Within MACE-MPA-0 (machine-learned potential), the Ba-Au-Al-Ga compound BaAu$_2$AlGa in Pmm2 (periodic 1/1 multilayer) is found to have an atomic volume of 23.5 A^3/atom.
Within MACE-MPA-0 (machine-learned potential), hafnium zirconium nickel germanide (HfZrNi$_2$Ge$_4$) in P4mm is found to have an atomic volume of 16.2 A^3/atom.
indium gallium bismuth arsenide (InGaBiAs) in P$\bar{4}$m2 (periodic 2/2 multilayer) was studied in GGA-PBEsol, where its atomic volume equals 29.8 A^3/atom.
Within MACE-MPA-0 (machine-learned potential), PtAuAg2 in R-3m (1 + 1 superlattice) is found to have an atomic volume of 17.1 A^3/atom.
the Mn-Ir compound MnIr$_5$ in Cmmm was studied in GGA-PBEsol, where its atomic volume equals 13.6 A^3/atom.
the Y-Os compound YOs$_2$ in Fd$\bar{3}$m was studied in HISS, where its atomic volume equals 17.6 A^3/atom.
Within BEEF-vdW, NiRuAl3 in Cmmm (1 + 1 superlattice) is found to have an atomic volume of 13.5 A^3/atom.
Within r2SCAN-L, rock-salt CdTe is found to have an atomic volume of 28.4 A^3/atom. Experimentally, CdTe (F-43m) has a volume of 34.01 Å³/atom (diffraction).